Calculated properties

With DFT-PBEsol, we obtain for PbSnSTe (Pmm2) (+3% biaxial strain in the (001) plane) (remark: doubtful: the gap is so narrow that the bands may be crossed or inverted) a theoretical bandgap of 0.05 eV.
Calculations on Pb2GaSbO6 (P4/mmm) (+0.75% uniaxial strain along [110]) with DFT-PBEsol yield an elastic strain energy of 0.491 meV atom⁻¹ and a uniaxial normal stress (compression negative) of 1.863 GPa.
Calculations on Ga2AlAs3 (P3m1) with DFT-PBE yield a density of 4.538 g/cm3, an avg. NN distance rNN of 2.490 angstrom, a lattice constant a of 4.072 angstrom, a lattice parameter c of 9.970 angstrom and a mean distance between the gallium site and the 4 closest atoms of 2.497 angstrom.
Calculations on H2PbAlO2F3 (P-1) with AM05 yield a theoretical minimum direct energy gap of 4.650 eV.
With DFT-PBEsol, we obtain for HfWC2 (R-3m) a cell volume per atom of 11.1 Å3/atom.
With DFT (LDA), we obtain for wurtzite GaP (P6_3mc) a cell volume per atom of 20.1 Å3/atom. Experiment gives GaP (F-43m) a volume of 20.24 Å³/atom (diffraction).
With DFT (r2SCAN), we obtain for MgZn4CoO6 (P3m1) (remark: not the ground state) a net magnetic moment μ of 0.25 μB/atom.
With optB86b-vdW, we obtain for 2H-GaS (+2% biaxial strain in the (0001) plane, other dimensions held) a theoretical minimum direct energy gap of 1.125 eV. Experimentally, unstrained GaS (P63/mmc) has a smallest direct gap of 2.8 eV (298 K, approximate one-photon absorption edge).
With optB88-vdW, we obtain for WSTe (R3m) (-0.5% biaxial strain in the (0001) plane) (remark: without LO-TO splitting) a maximum zone-center phonon frequency (no LO-TO splitting) of 384 cm-1.
With revPBE, we obtain for CuCo2O4 (R3m) (+3% uniaxial strain along [0001]) a density of states N(E) averaged over approximately EF ± 0.4 eV of 0.642 states/eV per atom, a spin polarisation near the Fermi level of -2.83 % and a maximum local spin moment of 2.392 Bohr magnetons.
With PBE+D3(BJ), we obtain for Ba4Zn2AsPBi2 (Cm) a theoretical bandgap of 0.35 eV.
With hybrid DFT (HSE06), we obtain for brucite-type H2FeO2 a maximum local spin moment of 3.695 Bohr magnetons. Experiment gives it an ordered moment of 3.5 μB (for Fe, 10 K, neutron powder diffraction).
With PET-OMat-S (machine-learned potential), we obtain for SnGe5Se2Te4 (Cm) (+2% uniaxial strain along [001]) an elastic strain energy of 2.066 meV atom⁻¹ and a uniaxial normal stress (compression negative) of 1.106 GPa.
With LDA (VWN), we obtain for CdHgTe2 (P4/mmm) a theoretical bandgap of 0.00 eV.
Calculations on Sr2IrCoO6 (P-1) with PBE+U yield a maximum local spin moment of 2.740 Bohr magnetons.
With MACE-MPA-0 (machine-learned potential), we obtain for luzonite AlGa3As4 a Voigt–Reuss–Hill shear modulus of 33.65 GPa, an E_VRH of 86.81 GPa, a c11 of 96.14 GPa, a c12 of 55.24 GPa, a c44 of 46.98 GPa and a ν (Hill average) of 0.290.